Simulation summary

1. In₇GaSe₆S₂ [P1]: HSE06+D3(BJ) theoretical widest gap near the Fermi level 1.295 eV, theoretical gap between filled and empty levels 1.295 eV
2. CsLi₂Br₃ (cesium lithium bromide) [P4̄m2], substitutional Te on the Br site (TeBr) (4-fold site), 1/24 substitution: HSE06 theoretical widest gap near the Fermi level 2.927 eV, theoretical gap between filled and empty levels 1.485 eV, net spin moment of the cell 1 μB, largest spin moment on one atom 0.513 μB
3. Pt2S3Se [Pm], neutral Pt vacancy (next to 5 S and 1 Se), 24-atom cell: HSE06+D3(BJ) (remark: doubtful: the cell, or its vacuum, may be too small for this result) theoretical widest gap near the Fermi level 0.412 eV, theoretical gap between filled and empty levels 0.000 eV
4. LiNbO3-type ZnSnO3 [R3c], Pd substituting for Zn, 1 in 8: PBEsol (remark: doubtful) theoretical widest gap near the Fermi level 0.721 eV; vs measured: undoped ZnSnO3 (R3c): band gap = 3.4 eV
5. MgZnO₂ (magnesium zinc oxide) [Pmma], substitutional Ga on the Zn site (GaZn) (site 1 of 2), 1/8 substitution: HSE06 theoretical widest gap near the Fermi level 3.761 eV, theoretical gap between filled and empty levels 0.000 eV; vs measured: MgZnO2 (alloy, P63mc): band gap = 4.5 eV (film)
6. NaSr₂InBr₆ (sodium strontium indium bromide) [R3], neutral Br-site vacancy (VBr) (site 2 of 2), 30-atom simulation cell: DD-RSH-CAM theoretical widest gap near the Fermi level 2.665 eV, theoretical gap between filled and empty levels 2.209 eV, net spin moment of the cell 1 μB, largest spin moment on one atom 0.185 μB
7. Ba₂LaTaO₆ (barium lanthanum tantalum oxide) [R3̄], neutral antisite La on the Ba sublattice (LaBa), 30-atom simulation cell: AM05 theoretical widest gap near the Fermi level 3.649 eV, theoretical gap between filled and empty levels 0.000 eV
8. cubic barium stannate, substitutional Cd on the Sn site (CdSn), 1/8 substitution: TPSS theoretical widest gap near the Fermi level 1.519 eV, theoretical gap between filled and empty levels 0.000 eV; vs measured: undoped BaSnO3 (perovskite, Pm-3m): band gap = 3.0 eV (approximate)
9. YSeF [P-6m2]: r2SCAN theoretical widest gap near the Fermi level 1.879 eV, theoretical gap between filled and empty levels 1.879 eV
10. In2Ga3Al3P8 [Pm], Zn substituting for In (site 1 of 2), 1 in 4: r2SCAN theoretical widest gap near the Fermi level 1.625 eV, theoretical gap between filled and empty levels 0.000 eV
11. KLiCd₃O₄ (potassium lithium cadmium oxide) [Cm], substitutional Hg on the Cd site (HgCd) (site 2 of 3), x_Hg = 6.67%: HSE06 theoretical widest gap near the Fermi level 1.976 eV, theoretical gap between filled and empty levels 1.976 eV
12. WSeTe [Pmmn]: HSE06 theoretical widest gap near the Fermi level 1.292 eV, theoretical gap between filled and empty levels 1.292 eV